DFT results

Ag3AuCl4 (space group I4/mmm) by PET-OMat-S (machine-learned potential) => elastic constant C44 5.67 GPa, Poisson's ratio (Hill average) 0.435, longitudinal speed of sound in a polycrystal 2.641 km/s, transverse speed of sound in a polycrystal 0.896 km/s, elastic Debye temperature 107.9 K
ZrHfN<sub>2</sub> (space group P-6m2) by PET-OMat-S (machine-learned potential) => elastic constant C44 113.6 GPa, Poisson's ratio (Hill average) 0.253, longitudinal speed of sound in a polycrystal 6.406 km/s, transverse speed of sound in a polycrystal 3.686 km/s, elastic Debye temperature 533.3 K
Zn<sub>2</sub>CdMgO<sub>4</sub> (space group P3m1) by MACE-MPA-0 (machine-learned potential) => elastic constant C44 26.65 GPa
B2 LiMg (space group Pm-3m) by DFT-PBEsol => elastic constant C44 29.30 GPa
body-centered cubic molybdenum by DFT-PBE => elastic constant C44 102.8 GPa; vs experimental value: C44 106.8 GPa (single crystal, 300 K, adiabatic)
Sr<sub>3</sub>SSe<sub>2</sub> (space group P-6m2), lattice fixed to that of Ca<sub>3</sub>SSe<sub>2</sub> by PET-OMat-S+D3(BJ) (machine-learned potential) => elastic constant C44 62.29 GPa
GeSi5 (space group I-4m2) by GFN1-xTB (tight binding) => elastic constant C44 54.00 GPa
rocksalt titanium nitride (space group Fm-3m) by DFT-PBEsol => elastic constant C44 171.0 GPa, Poisson's ratio (Hill average) 0.227, longitudinal speed of sound in a polycrystal 10.15 km/s, transverse speed of sound in a polycrystal 6.032 km/s, elastic Debye temperature 945.5 K; vs experimental value: C44 163 GPa (cubic), Poisson's ratio 0.22 (ceramic), longitudinal speed of sound 9.4 km/s (Brillouin scattering), transverse speed of sound 5.72 km/s (Brillouin scattering), Debye temperature 650 K
Ni<sub>2</sub>PtTeO<sub>6</sub> (space group R3) by MACE-MPA-0 (machine-learned potential) => elastic constant C44 58.17 GPa, Poisson's ratio (Hill average) 0.352, longitudinal speed of sound in a polycrystal 5.410 km/s, transverse speed of sound in a polycrystal 2.585 km/s, elastic Debye temperature 379.9 K
B<sub>2</sub>NP (space group P-6m2) by SevenNet-l3i5+D3(BJ) (machine-learned potential) (remark: doubtful: it relaxed to a cell whose proportions differ from the given one's by over 8%) => elastic constant C44 4.43 GPa
La<sub>2</sub>ScYO<sub>6</sub> (space group P-3m1) by SevenNet-0 (machine-learned potential) => elastic constant C44 17.46 GPa, Poisson's ratio (Hill average) 0.417, longitudinal speed of sound in a polycrystal 5.080 km/s, transverse speed of sound in a polycrystal 1.920 km/s, elastic Debye temperature 254.7 K
NiO (nickel oxide) (space group R-3m) by DFT (LDA) => elastic constant C44 109.6 GPa, largest spin moment on one atom 1.199 μB, Poisson's ratio (Hill average) 0.364, longitudinal speed of sound in a polycrystal 6.922 km/s, transverse speed of sound in a polycrystal 3.200 km/s, elastic Debye temperature 528.0 K; vs experimental value: ordered moment 1.8 μB (NaCl type, rhombohedrally distorted, for Ni), Poisson's ratio 0.28 (single crystal, 298 K, Voigt-Reuss-Hill average of measured pseudocubic elastic constants), longitudinal speed of sound 6.58 km/s (trigonal, single crystal, 296 K, Hill average from single-crystal constants, ultrasonic pulse), transverse speed of sound 3.614 km/s (trigonal, single crystal, 300 K, Hill average from single-crystal constants, ultrasonic pulse), Debye temperature 571.8 K (trigonal, single crystal, 300 K, from elastic constants, ultrasonic pulse)
θ-CuGa<sub>2</sub> by PET-OMat-S (machine-learned potential) => elastic constant C44 19.05 GPa, Poisson's ratio (Hill average) 0.383, longitudinal speed of sound in a polycrystal 3.830 km/s, transverse speed of sound in a polycrystal 1.670 km/s, elastic Debye temperature 218.2 K
In<sub>2</sub>TeSe (space group R3m) by PET-OMat-S+D3(BJ) (machine-learned potential) => elastic constant C44 8.90 GPa, Poisson's ratio (Hill average) 0.292
Nb<sub>2</sub>Ti<sub>3</sub>C<sub>2</sub>N<sub>3</sub> (space group R3m) by MACE-MPA-0 (machine-learned potential) => elastic constant C44 185.6 GPa, Poisson's ratio (Hill average) 0.272, longitudinal speed of sound in a polycrystal 8.912 km/s, transverse speed of sound in a polycrystal 4.985 km/s, elastic Debye temperature 758.8 K
Mg3Sb2 (space group P-3m1) by PET-OMAD-S (machine-learned potential) => elastic constant C44 17.83 GPa, Poisson's ratio (Hill average) 0.314, longitudinal speed of sound in a polycrystal 4.165 km/s, transverse speed of sound in a polycrystal 2.169 km/s, elastic Debye temperature 244.8 K; vs experimental value: longitudinal speed of sound 3.79 km/s, transverse speed of sound 1.98 km/s, Debye temperature 241 K (single crystal, calorimetric, T^3 term of low-temperature heat capacity)